Calculated properties

DFT (r2SCAN) predicts that CsBa2Sr4Ca2H5S6 [I4/mmm] has a volume per atom of 24.4 Å^3/atom.
HSEsol gives LiMg26Se26I [F-43m] a calculated band-gap energy of 3.32 eV.
DFT (r2SCAN) gives Ru3Zn2Si [P-3m1] a volume per atom of 13.0 Å^3/atom.
r2SCAN+rVV10 gives NaCl-type ErSb a density of 8.43 g/cm^3, an E_hull (compound itself excluded from the hull) of -296 meV per atom and a DOS at EF of 0.11 per eV per atom.
r2SCAN+rVV10 gives NbVPt4 [Pmmm] a bulk modulus K of 261 GPa.
DFT (r2SCAN) predicts that Fe3Pd [Fm-3m] has a volume per atom of 12.9 Å^3/atom. Experiment gives Fe3Pd (Pm-3m) a volume of 13.91 Å³/atom (diffraction).
DFT (r2SCAN) predicts that FeCo3Al2 [P-3m1] has a volume per atom of 11.3 Å^3/atom.
DFT (r2SCAN) predicts that Hf2RuSb2 [P-4m2] has an enthalpy of formation of -0.54 eV/atom.
DFT (r2SCAN) predicts that Pt5Si4 [P21/m] has a modulus of elasticity in shear of 66 GPa and a Young modulus of 178 GPa.
r2SCANh predicts that SrPt3O6 [Cmmm] has an enthalpy of formation of -1.17 eV/atom.
DFT (r2SCAN) predicts that Fe12Al4C3 [Im-3m] has a volume per atom of 11.3 Å^3/atom.
DFT (r2SCAN) predicts that HfZrGeO6 [P321] has an enthalpy of formation of -3.08 eV/atom.
r2SCAN+U+rVV10 gives the LuCuO3(301) surface [Pnma] (remark: may be polar) a surface energy of 1.62 J/m2.
r2SCANh predicts that ZnUO4 [P21/c] has a total magnetic moment per atom of 0.00 μB per atom.
r2SCAN+rVV10 gives La3Ga2O2Br [I-4m2] (remark: the magnetic order is undecided) a total magnetic moment per atom of 0.04 μB per atom.
DFT (r2SCAN) gives the (31-1) surface of Hf4Ir2Pd2Sn2SbAs [C2] (remark: may be polar) a surface energy of 1.77 J/m2.
DFT (r2SCAN) predicts that ScHfFe4 [P63mc] has a density of 8.50 g/cm^3, an E_hull (compound itself excluded from the hull) of 18 meV per atom, a cohesive energy (E_coh) of 5.05 eV/atom and a DOS at EF of 0.32 per eV per atom.
DFT (r2SCAN) predicts that the Ca2ErTaO6(11-20) surface [R3] (remark: 4f levels left out) has an electron affinity (semilocal DFT) of 1.44 eV and an IE (semilocal DFT) of 6.42 eV.
r2SCAN+rVV10 gives Ba2PdGe2Si [Pmm2] a density of 5.82 g/cm^3, an E_hull (compound itself excluded from the hull) of 43 meV per atom, a cohesive energy (E_coh) of 4.33 eV/atom and a DOS at EF of 0.41 per eV per atom.
DFT (r2SCAN) predicts that the (0001) surface of Co2NbAl [P63/mmc] has a surface energy of 2.46 J/m2.
HSE06+D3 predicts that CaGa4(OH)2S4 [P-3m1] has a calculated direct band gap of 3.19 eV and a density of 3.58 g/cm^3.
an independent-particle absorption spectrum (r2SCAN, shifted to HSE06's gap) gives B3AsP2 [Cmc21] (gap: HSE06, wavelength: 589, thickness: 500) a calculated optical absorption edge minus bandgap of 1.76 eV, an index of refraction at 589 nm of 3.06 and a birefringence Δn at 589 nm of 0.087.
DFT (r2SCAN) gives the BaSr3Te2Se2(111) surface [P4/nmm] a surface energy of 0.38 J/m2.
DFT (r2SCAN) predicts that Ti3NbIn2N2 [P3m1] has a modulus of elasticity in shear of 87 GPa and a Young modulus of 220 GPa.